Simulation summary

BiSi3 in Im-3m, +2% biaxial strain in the (001) plane, other dimensions held by PBEsol => density of states within about 0.2 eV of the Fermi level 0.557 states/eV per atom, energy relative to the unstrained cell 10.27 meV/atom, mean in-plane stress, positive in tension 3.945 GPa
Cr6ZnGeC2 in P4/mmm by revPBE => density of states within about 0.2 eV of the Fermi level 0.978 states/eV per atom
Nb2S5 in I4/mmm, at 7.5 GPa by PBEsol => density of states within about 0.2 eV of the Fermi level 0.377 states/eV per atom
orthorhombic Fe-Co-Pd-Rh compound FeCoPdRh in Pmmm, #47, in the unit cell of FeCoPdNi by PBE => density of states within about 0.2 eV of the Fermi level 1.028 states/eV per atom, mean Fermi velocity 3.173 10⁵ m/s, spin polarisation near the Fermi level 3.12 %, largest spin moment on one atom 2.693 μB
tetragonal ZnPb2SeTe2 in I4mm, #107 by PBE (remark: doubtful) => density of states within about 0.2 eV of the Fermi level 0.093 states/eV per atom
hexagonal InBN2 in P-6m2, #187 by LDA => density of states within about 0.2 eV of the Fermi level 0.099 states/eV per atom
orthorhombic titanium niobium germanide TiNbGe2 in Cmmm, #65, [010], [001] shear strain component = +1.2% by LAK => density of states within about 0.2 eV of the Fermi level 0.422 states/eV per atom
trigonal hafnium zirconium molybdenum nitride Hf2ZrMoN4 in P3m1, #156, at a pressure of 10 GPa by PBEsol => density of states within about 0.2 eV of the Fermi level 0.389 states/eV per atom
trigonal Ni-Zn-Sn compound NiZnSn2 in P-3m1, #164, at a pressure of 2.5 GPa by PBE => density of states within about 0.2 eV of the Fermi level 0.370 states/eV per atom, mean Fermi velocity 9.123 10⁵ m/s
tetragonal Zr-Zn compound ZrZn3 in I4/mmm, #139 by r2SCAN => density of states within about 0.2 eV of the Fermi level 0.340 states/eV per atom
TaMoN2 in P-6m2 by vdW-DF-cx => density of states within about 0.2 eV of the Fermi level 0.452 states/eV per atom, mean Fermi velocity 4.807 10⁵ m/s
tetragonal ordered PtIn1.5Ga0.5 in P-4m2, #115, at a pressure of 4.5 GPa by PBEsol => density of states within about 0.2 eV of the Fermi level 0.375 states/eV per atom
W4BTe in I-4m2 by PBEsol => density of states within about 0.2 eV of the Fermi level 1.075 states/eV per atom
hexagonal close-packed Li by PBEsol => density of states within about 0.2 eV of the Fermi level 0.492 states/eV per atom, mean Fermi velocity 7.660 10⁵ m/s, Drude plasma energy (mean over directions) 6.531 eV, Drude plasma energy (in the basal plane) 6.532 eV, Drude plasma energy (along c) 6.530 eV, resistivity times mean free path, ρλ (mean over directions) 9.554 10⁻¹⁶ Ω m²; vs observed: Li (Im-3m): plasma energy = 6.4 eV (Drude fit to optical data)
rhombohedral In4C2Ge in R3m, #160, at a pressure of 4 GPa by r²SCAN+rVV10 => density of states within about 0.2 eV of the Fermi level 0.283 states/eV per atom
monoclinic HgSnSeTe in Pm, #6, +1.6% biaxial (100) strain at constant perpendicular cell length by vdW-DF (remark: doubtful: the k-mesh, or the interpolation on it, may be too coarse) => density of states within about 0.2 eV of the Fermi level 0.372 states/eV per atom